Calculated properties

Crystal	Symmetry	Case	Theory	Remark	Result	experimental value
Mo3S4Te2	Cm	two-dimensional crystal, thickness 1 layer	PBE+D3(BJ)	doubtful	EA 3.3 eV	-
NbRh	-	(110) film, about 8 Å thick, with Co for the outermost Rh	DFT (PBEsol)	doubtful	magnetic moment per atom 0.2 μB/atom	-
LiAgF2	P63/mmc	(11-20)-oriented surface, 5.9 Å thick	DFT (PBEsol)	-	specific surface energy 0.5 J/m2	-
Hf2ZrSi3N8	P1	neutral vacant N site (site 8 of 8), 28-atom host supercell	r2SCAN meta-GGA	-	net magnetic moment of the simulation cell (spin only) 1 μ_B; largest single-site spin moment (m_max) 0.099 μ_B	-
In4AlP5	Cm	Cd substitutional on In (site 2 of 4), 1-in-12 replacement	DFT (PBEsol)	-	substitution energy E_sub 0.9 eV	-
TaNb2C3	P-3m1	(10-10) surface, 5.5 Å film	PET-MAD-S 1.6 (machine-learned potential)	-	specific surface energy 3.5 J/m2	-
Au	Fm-3m	(001)-oriented surface, 10.2 Å thick	DFT (PBEsol)	-	avg. NN distance rNN 2.863 Å; separation of the film's two opposite outermost atomic planes 8.084 Å; minimum atomic pair distance r_min 2.858 Å	-
Al4PAs2Sb	R3m	neutral antisite Al on the Sb sublattice, 32-atom host supercell	MS2	doubtful	net magnetic moment of the simulation cell (spin only) 0.218 μ_B; largest single-site spin moment (m_max) 0.018 μ_B	-
SnI2	R-3m	-	DFT-LDA	-	VRH shear modulus G 7.54 GPa; Hill-averaged Young's modulus 19.65 GPa; elastic constant C11 31.19 GPa; elastic constant C12 12.08 GPa; elastic constant C13 10.65 GPa; elastic constant C33 22.68 GPa	-
BiScO3	R3c	-	r2SCAN meta-GGA	doubtful: it includes the strain energy of another functional's geometry	heat of formation -2.6 eV/atom	-
hexagonal CsMgCl3	P63/mmc	(11-20)-oriented surface, 14.9 Å thick	DFT (PBE)	-	avg. NN distance rNN 2.712 Å; separation of the film's two opposite outermost atomic planes 14.36 Å; minimum atomic pair distance r_min 2.449 Å	-
CsI3	Pnma	(001) surface, 15.7 Å film	HSE06 hybrid DFT	-	theoretical band gap 2.8 eV	bulk CsI3 (Pnma): band gap = 1.79 eV (single crystal)
WSiC2	P3m1	-	optB86b-vdW	-	average DOS within approximately ±0.2 eV of the Fermi level 0.269 states/eV per atom; ⟨vF⟩ 4.553 10⁵ m/s	-
In3GaAs2Sb2	P3m1	Pb substitutional on Ga, 1-in-4 replacement	PBE+D3(BJ)	doubtful: the moment doesn't fit the electron count, so bands are partly filled on this k-mesh	theoretical gap between the highest occupied and lowest unoccupied levels 0.000 eV	-
PtNiSi2	Pmn21	(100) surface, 3.5 Å film	DFT (PBEsol)	-	avg. NN distance rNN 2.241 Å; separation of the film's two opposite outermost atomic planes 1.802 Å; minimum atomic pair distance r_min 2.196 Å	-
Sc3AlInN5	Cm	-	HSE06 hybrid DFT	-	theoretical band gap 2.4 eV	-
Co2PdNi3	P3m1	Zn substitutional on Ni (site 1 of 3), 16.7% Zn doping, -3% biaxial strain in the (0001) plane	DFT (PBEsol)	-	lattice parameter a 2.449 Å; unit-cell parameter c 12.54 Å; ⟨d⟩ from the doped site to its 12 NNs 2.542 Å; relative change in mean atomic volume 0.922 %	-
perovskite KMgF3	Pm-3m	neutral vacant Mg site, 40-atom host supercell	PBE0	-	theoretical gap between the highest occupied and lowest unoccupied levels 0.000 eV; net magnetic moment of the simulation cell (spin only) 2 μ_B; largest single-site spin moment (m_max) 0.256 μ_B	-
PbCdSe2	Pmn21	(100)-oriented surface, 4.0 Å thick	r2SCAN meta-GGA	-	theoretical Eg^dir 1.348 eV	-
Hf4CN3	R-3m	neutral vacant Hf site (next to 3 C and 3 N), 32-atom host supercell	r2SCAN meta-GGA	-	mean outward NN displacement Δr around the defect 0.097 Å; maximum host-atom displacement 0.124 Å	-
Li7Sn2	Cmmm	neutral antisite Sn on the Li sublattice (site 1 of 6), 36-atom host supercell	DFT (PBEsol)	-	average DOS within approximately ±0.4 eV of the Fermi level 0.245 states/eV per atom	-
HgZnO2	Cmmm	-	SevenNet-l3i5 (machine-learned potential)	-	volume per atom 16 Å^3/atom	-
Mo2S2SeTe	Pm	two-dimensional crystal, thickness 1 layer	PBE+D3(BJ)	doubtful	EA 3.4 eV	-
W2Mo	P-3m1	(10-10) surface, 11.5 Å film	DFT-LDA	-	specific surface energy 3.8 J/m2	-
TiNbGe2Si2	F222	(110)-oriented surface, 8.5 Å thick	DFT (PBEsol)	-	theoretical band gap 0.0 eV	-
GaAl4P4As	R3m	(11-20)-oriented surface, 5.8 Å thick	SCAN	-	EA 5.1 eV	-
TiSi4C5	Cm	-	GFN1-xTB (tight binding)	-	volume per atom 11 Å^3/atom	-
Sb2S3	R-3m	two-dimensional crystal, 3-layer	HSE06@PBE	-	theoretical band gap 0.7 eV	bulk Sb2S3 (Pnma): band gap = 1.7 eV (0 K)
rock-salt KI	-	-	PW91	-	theoretical Eg^dir 3.860 eV	band gap = 6.3 eV
Si2GeSn	R3m	neutral vacant Ge site, 28-atom simulation cell, with respect to the elemental phases	DFT (PBEsol)	doubtful: it includes the strain energy of another functional's geometry	formation enthalpy 0.9 eV	-
InGaSc2Al2N6	Cm	-	DFT (PBEsol)	-	calculated density 4.528 g/cm^3; avg. NN distance rNN 1.960 Å; lattice parameter a 12.12 Å; b 3.304 Å; unit-cell parameter c 7.784 Å; conventional-cell β 104.0 deg	-
FeCoO2	P4/mmm	-	DFT (PBEsol)	not the ground state; doubtful	spin polarization near the Fermi level -74.38 %	-